GGA-PBEsol predicts that BaAl2SnO6 [R32] has a volume of 11.1 Å^3/atom.
In experiments on CaAl2 (Fd-3m), the volume is 21.49 Å³/atom (diffraction). GGA-PBEsol gives C15 CaAl2 [Fd-3m] a volume of 20.9 Å^3/atom.
GFN1-xTB (tight binding) gives 2H-SiGe (+3% biaxial strain parallel to (0001)) a volume of 24.2 Å^3/atom.
BLYP+D3(BJ) gives KLaSn2O6 [P4/mmm] a volume of 14.0 Å^3/atom.